Simulation summary

PbAg2SbCl8 (P2/m, #10) / r²SCAN+rVV10 / volume per atom 26.5 Å^3/atom
Ir2PbO6 (P-31m, #162) / r2SCAN meta-GGA / volume per atom 13.5 Å^3/atom
Zn3Au (Pmmn, #59) / r2SCAN meta-GGA / volume per atom 14.8 Å^3/atom [experiment: Zn3Au (Pm-3n): volume = 15.43 Å³/atom (diffraction)]
Li2Cr2SnO6 (Cmce) / r²SCAN+U / volume per atom 10.8 Å^3/atom
Zr3SbS8 (R-3m, #166) / r²SCAN+rVV10 / volume per atom 23.6 Å^3/atom
Al2In3Ba3 (Cmcm, #63) / r2SCAN meta-GGA / volume per atom 32.9 Å^3/atom
V3Nb2As2 (C2/m, #12) / r2SCAN meta-GGA / volume per atom 15.2 Å^3/atom
Au3Ba5 (C2/m, #12) / r2SCAN meta-GGA / volume per atom 39.2 Å^3/atom
InIr2Ba2 (Immm, #71) / r2SCAN meta-GGA / volume per atom 27.0 Å^3/atom
NiPd2Cu3 (P-1) / r2SCAN meta-GGA / volume per atom 12.6 Å^3/atom
Al2EuBr8 (P2/c, #13) / r²SCAN+rVV10 / volume per atom 32.6 Å^3/atom
Zn3CuCa (Cmcm, #63) / r2SCAN meta-GGA / volume per atom 17.9 Å^3/atom
Y8CP3Se3 (R-3m, #166) / r2SCAN meta-GGA / volume per atom 24.1 Å^3/atom
AgLa7 (Fm-3m, #225) / r2SCAN meta-GGA / volume per atom 33.6 Å^3/atom
Mg2Pd2Sn (P4/mbm) / r2SCAN meta-GGA / volume per atom 17.9 Å^3/atom
SbP3O9 (C2221, #20) / r2SCAN meta-GGA / volume per atom 13.3 Å^3/atom
Sn2Ag3La2 (C2/m, #12) / r2SCAN meta-GGA / volume per atom 25.4 Å^3/atom
Sn5Ni2 (C2/c, #15) / r2SCAN meta-GGA / volume per atom 20.7 Å^3/atom
Ca2IrAuN (P4/mmm) / r2SCAN meta-GGA / volume per atom 19.1 Å^3/atom
Au2CdBr4 (I-42m, #121) / r²SCAN+rVV10 / volume per atom 29.5 Å^3/atom
C20H8F6O6 (P-1, #2) / r²SCAN+rVV10 / volume per atom 10.7 Å^3/atom [experiment: volume = 11.44 Å³/atom (150 K, diffraction)]
CuP2S6 (C2/c, #15) / r2SCAN meta-GGA / volume per atom 21.3 Å^3/atom
ULiK2Se4 (P2/m, #10) / r²SCAN+rVV10 / volume per atom 27.6 Å^3/atom
ZnRh5Ni2Y2 (P4/mbm, #127) / r2SCAN meta-GGA / volume per atom 15.6 Å^3/atom
Ru2YGeSi (I4mm, #107) / r2SCAN meta-GGA / volume per atom 17.1 Å^3/atom
Y3ScO4Br4 (Amm2) / r²SCAN+rVV10 / volume per atom 19.6 Å^3/atom
FeNbLiGe (F-43m, #216) / r2SCAN meta-GGA / volume per atom 12.6 Å^3/atom
AlMn4Ti3 (P4/mmm, #123) / r2SCAN meta-GGA / volume per atom 14.5 Å^3/atom
IrNi3Sc4 (Pmmm, #47) / r2SCAN meta-GGA / volume per atom 15.9 Å^3/atom
Mn2CdBr6 (C2/m, #12) / r²SCAN+U+rVV10 / volume per atom 27.6 Å^3/atom
C11H12OS2 (P-1) / r²SCAN+rVV10 / volume per atom 10.1 Å^3/atom
CoZnRb2F6 (Fm-3m, #225) / r²SCAN+U / volume per atom 13.9 Å^3/atom